DFT results

Within HSE06@PBE, wurtzite GaN ((0001)-plane biaxial strain: +4.5%) is found to have a theoretical lowest direct bandgap of 2.245 eV. When unstrained GaN (wurtzite, P63mc) is measured, the band gap is 3.45 eV (298 K).

Within PBEsol0, NaAuSe (space group P4/nmm) (remark: doubtful: the run may have ended in a false, metastable or unconverged electronic or spin state) is found to have a theoretical lowest direct bandgap of 0.631 eV.

Within HSE06@PBE, K3SbTe4 (space group R3c) is found to have a theoretical lowest direct bandgap of 1.052 eV.

rhombohedral Sb2SSeTe (space group #160) (+1.5% isotropic strain within the (0001) plane) was studied in PBE0@PBE, where its theoretical lowest direct bandgap equals 0.976 eV.

A two-dimensional crystal of ordered PtS$_{0.5}$Se$_{1.5}$ (same cell size and shape as Ge$_2$SSe$_3$) was studied in HSE03, where its theoretical lowest direct bandgap equals 1.967 eV.

Within DFT-HSE06, Rb2NiF6 (space group Fm-3m) (+3% biaxial strain in the (001) plane) is found to have a theoretical lowest direct bandgap of 4.359 eV.

ordered GaSb$_{0.75}$P$_{0.25}$ (space group P-43m) was studied in revPBE (remark: doubtful: the gap is so narrow that the bands may be crossed or inverted), where its theoretical lowest direct bandgap equals 0.218 eV.

TaNbO5 (space group Pm) was studied in DFT (LDA), where its theoretical lowest direct bandgap equals 2.288 eV.

Within HSE06@PBE, ordered Sn$_{0.5}$GeSi$_{1.5}$N$_4$ (space group C2) (+2% biaxial strain parallel to (001), zero out-of-plane strain) is found to have a theoretical lowest direct bandgap of 3.576 eV.

Within PBE0, InS (space group C2/m) (same cell size and shape as InSe) is found to have a theoretical lowest direct bandgap of 2.604 eV. Measurements on unstrained InS (Pnnm) find a smallest direct gap of 2.44 eV (single crystal, 300 K, optical measurements).

Within GW (G0W0 from PBE), Ge5Si (space group P3m1) (at 1 GPa) is found to have a theoretical lowest direct bandgap of 1.046 eV.

Ge5Si3 (space group Cm) was studied in B3LYP, where its theoretical lowest direct bandgap equals 1.214 eV.

La$_3$ScO$_6$ (space group P3m1) was studied in HSEsol, where its theoretical lowest direct bandgap equals 5.053 eV.

Within HSE03, GeO$_2$ (space group C2/m) is found to have a theoretical lowest direct bandgap of 3.100 eV. As measured, GeO2 (rutile, P42/mnm) has a band gap of 4.68 eV.

Within DFT-PBE, a sheet of WSeTe is found to have a theoretical lowest direct bandgap of 1.353 eV.

Ga5InN6 (space group Cm) was studied in HSE06@PBE, where its theoretical lowest direct bandgap equals 2.427 eV.